{"formula": "Bi4Te2Se", "sg": "R-3m, rhombohedral", "xc": "PET-MAD-S 1.6 (machine-learned potential)", "cell volume per atom [Å^3/atom]": 34}
{"formula": "tetragonal InTlTe2", "xc": "r²SCAN", "cell volume per atom [Å^3/atom]": 34, "measured": "volume 32.38 Å³/atom (diffraction)"}
{"formula": "CuSrBaO3", "sg": "C2/m, monoclinic", "case": "C2/m order with 56% unlike pairs", "xc": "SevenNet-l3i5 (machine-learned potential)", "cell volume per atom [Å^3/atom]": 16}
{"formula": "Mg4PbSe5", "sg": "Imm2, orthorhombic", "xc": "LDA", "cell volume per atom [Å^3/atom]": 27}
{"formula": "Sr2Ta2O7", "sg": "Fd-3m", "xc": "GGA-PBE", "cell volume per atom [Å^3/atom]": 14, "measured": "Sr2Ta2O7 (Cmc21): volume 13.84 Å³/atom (diffraction)"}
{"formula": "CO2", "sg": "Fm-3m", "xc": "GGA-PBEsol", "cell volume per atom [Å^3/atom]": 7, "measured": "CO2 (Pa-3): volume 14.82 Å³/atom (150 K, diffraction)"}
{"formula": "Bi", "sg": "Im-3m", "xc": "LDA", "cell volume per atom [Å^3/atom]": 29, "measured": "Bi (R-3m): volume 35.38 Å³/atom (diffraction)"}
{"formula": "AlLuO3", "sg": "Cm, monoclinic", "xc": "GGA-PBE", "cell volume per atom [Å^3/atom]": 12}
{"formula": "YRbCs2F6", "sg": "Fm-3m, cubic", "xc": "r²SCAN", "cell volume per atom [Å^3/atom]": 22, "measured": "volume 22.29 Å³/atom (diffraction)"}
{"formula": "TiSiC2", "sg": "Cm, monoclinic", "xc": "r²SCAN", "cell volume per atom [Å^3/atom]": 12}
{"formula": "TiSiO4", "sg": "P63mc, hexagonal", "xc": "SevenNet-0 (machine-learned potential)", "cell volume per atom [Å^3/atom]": 21}
{"formula": "Ni4Co3Fe3", "sg": "P4mm, tetragonal", "case": "+2% uniaxial strain along [001]", "xc": "MEAM (force field)", "cell volume per atom [Å^3/atom]": 11}
{"formula": "WN", "sg": "P-62m", "xc": "GGA-PBEsol", "cell volume per atom [Å^3/atom]": 11, "measured": "WN (P-6m2): volume 10.23 Å³/atom (diffraction)"}
{"formula": "HgCdSTe", "sg": "P3m1, trigonal", "xc": "PET-MAD-S 1.6 (machine-learned potential)", "cell volume per atom [Å^3/atom]": 30}
{"formula": "Ga3Mn6MgAs3", "sg": "P-6m2, hexagonal", "case": "+2.4% biaxial strain in the (0001) plane", "xc": "GGA-PBE", "cell volume per atom [Å^3/atom]": 15}
{"formula": "CoZrGe2Si2", "sg": "R3m, rhombohedral", "xc": "GGA-PBE", "cell volume per atom [Å^3/atom]": 17}